First-principles data

r2SCAN run on C2 Hf1 Zr2 (R-3m), using the HfTi2C2 cell parameters finished: calculated energy band gap = 0.00 eV
B1WC run on wurtzite CdTe finished: calculated energy band gap = 1.64 eV; vs expt.: CdTe (P63mc): band gap = 1.47 eV (film, UV-Vis absorption)